{"compound": "rock salt AsSc", "space_group": "Fm-3m", "system": "(001) plane strained biaxially by -2.4%", "method": "PBE", "density of states N(E) averaged over approximately E_F ± 0.2 eV [states/eV per atom]": 0.135, "intraband plasma frequency ω_p (isotropic average) [eV]": 3.299, "intraband plasma energy for polarisation parallel to the basal plane [eV]": 3.354, "c-axis Drude plasma frequency [eV]": 3.186, "⟨ρλ⟩ (orientational average) [10⁻¹⁶ Ω m²]": 34.76, "basal-plane resistivity scaling figure of merit (ρ_0λ) [10⁻¹⁶ Ω m²]": 33.68}
{"compound": "hcp Cd", "space_group": "P6_3/mmc", "method": "r2SCAN", "remark": "doubtful: it relaxed to a cell whose proportions differ from the given one's by over 8%", "density of states N(E) averaged over approximately E_F ± 0.2 eV [states/eV per atom]": 0.257, "mean carrier speed at the Fermi energy [10⁵ m/s]": 12.88}
{"compound": "NiAs-type SnCu", "space_group": "P63/mmc", "system": "-2.4% biaxial strain in the (0001) plane", "method": "PBE+D3(BJ)+SOC", "density of states N(E) averaged over approximately E_F ± 0.2 eV [states/eV per atom]": 0.315, "mean carrier speed at the Fermi energy [10⁵ m/s]": 10.96, "E_strain [meV atom⁻¹]": 12.74, "⟨σ_∥⟩ (tension positive) [GPa]": -4.468}
{"compound": "Rb", "space_group": "Im-3m", "method": "vdW-DF-cx", "density of states N(E) averaged over approximately E_F ± 0.2 eV [states/eV per atom]": 0.768, "mean carrier speed at the Fermi energy [10⁵ m/s]": 7.964, "intraband plasma frequency ω_p (isotropic average) [eV]": 4.342, "⟨ρλ⟩ (orientational average) [10⁻¹⁶ Ω m²]": 21.86, "measured": "plasma energy 3.65 eV (from optical plasma edge, core polarisation neglected)"}
{"compound": "B2CLaRh2", "space_group": "I4/mmm", "method": "TPSS", "density of states N(E) averaged over approximately E_F ± 0.2 eV [states/eV per atom]": 0.368}
{"compound": "CdTi", "space_group": "P4/nmm", "system": "+3% (001) biaxial strain, out-of-plane dimension fixed", "method": "rev-vdW-DF2", "density of states N(E) averaged over approximately E_F ± 0.2 eV [states/eV per atom]": 0.750, "mean carrier speed at the Fermi energy [10⁵ m/s]": 3.012, "⟨σ_∥⟩ (tension positive) [GPa]": 5.335}
{"compound": "rock salt ScSe", "method": "SCAN", "density of states N(E) averaged over approximately E_F ± 0.2 eV [states/eV per atom]": 0.565, "mean carrier speed at the Fermi energy [10⁵ m/s]": 7.005}
{"compound": "CN3Ti4", "space_group": "P4/mmm", "method": "WC", "density of states N(E) averaged over approximately E_F ± 0.2 eV [states/eV per atom]": 0.383}
{"compound": "PdSe3Sr2", "space_group": "Immm", "method": "r2SCAN", "density of states N(E) averaged over approximately E_F ± 0.2 eV [states/eV per atom]": 0.412}
{"compound": "Al2C2Ta3Ti", "space_group": "P3m1", "method": "r2SCAN", "density of states N(E) averaged over approximately E_F ± 0.2 eV [states/eV per atom]": 0.322, "G_H [GPa]": 132.1, "Young's modulus (Voigt–Reuss–Hill average) [GPa]": 322.9, "elastic modulus C11 [GPa]": 360.6, "elastic modulus C12 [GPa]": 118.5, "elastic modulus C13 [GPa]": 112.7}
{"compound": "MoN3Ta2", "space_group": "P-6", "method": "PBEsol", "density of states N(E) averaged over approximately E_F ± 0.2 eV [states/eV per atom]": 0.419, "G_H [GPa]": 140.5, "Young's modulus (Voigt–Reuss–Hill average) [GPa]": 367.5, "elastic modulus C11 [GPa]": 474.9, "elastic modulus C12 [GPa]": 259.3, "elastic modulus C13 [GPa]": 199.4}
{"compound": "antiperovskite CMgNi3", "system": "+2% (001) biaxial strain, out-of-plane dimension fixed", "method": "PBEsol", "density of states N(E) averaged over approximately E_F ± 0.2 eV [states/eV per atom]": 0.882, "intraband plasma frequency ω_p (isotropic average) [eV]": 3.245, "intraband plasma energy for polarisation parallel to the basal plane [eV]": 3.259, "c-axis Drude plasma frequency [eV]": 3.215, "⟨ρλ⟩ (orientational average) [10⁻¹⁶ Ω m²]": 11.53, "basal-plane resistivity scaling figure of merit (ρ_0λ) [10⁻¹⁶ Ω m²]": 11.34, "measured": "unstrained CMgNi3 (Pm-3m): plasma energy 2.11 eV (polycrystal, 300 K, Drude-Lorentz fit to infrared conductivity)"}